DFT results

In2AlAs2Sb (P3m1) by DFT-PBEsol => cell volume per atom 28.4 Å3/atom
WVSiGe (Pmm2) by PET-OMAD-S (machine-learned potential) => cell volume per atom 14.3 Å3/atom
β-gold monoselenide, +0.5% uniaxial strain along [001] by rVV10 => cell volume per atom 24.3 Å3/atom; vs lab value: unstrained AuSe (C2/m): volume = 23.02 Å³/atom (diffraction)
Nb2O5 (diniobium pentoxide) (C2/m, monoclinic), +3% uniaxial strain along [001] by DFT-PBEsol => cell volume per atom 18.0 Å3/atom; vs lab value: unstrained Nb2O5 (C2/m): volume = 14.64 Å³/atom (diffraction)